formula; space group; functional; maximum sphere-projected spin moment [μ_B]; experiment
InTi5S8; C2/m, #12; r2SCAN; 0.56; -
Na5FeCl8; Cmmm; r2SCAN+U+rVV10; 4.09; -
Ti3Co2Zn; P4/mmm, #123; r2SCAN; 1.44; -
La3Fe2Ru4; P-1, #2; r2SCAN; 2.95; -
Gd3NCl6; P-1, #2; r2SCAN; 6.85; -
BiCrO4; Cmmm, #65; r2SCAN+U; 2.41; -
monoclinic Li2MnO3; -; r2SCAN+U; 2.61; ordered moment = 2.345 μB (for Mn, 6 K, neutron powder diffraction)
MnSbO4; Cmmm; r2SCAN+U; 3.37; -